(10-10) WMo2 surface (P-3m1), 15.3 Å film by MACE-MPA-0 (machine-learned potential) → surface energy 3.11 J/m²
Bi2Te2S (R-3m), 2D sheet, 2 layers by HSE06@PBE → computed smallest direct gap 0.919 eV; vs experiment: bulk Bi2Te2S (R-3m): band gap 0.22 eV (polycrystal, from the Seebeck coefficient against temperature)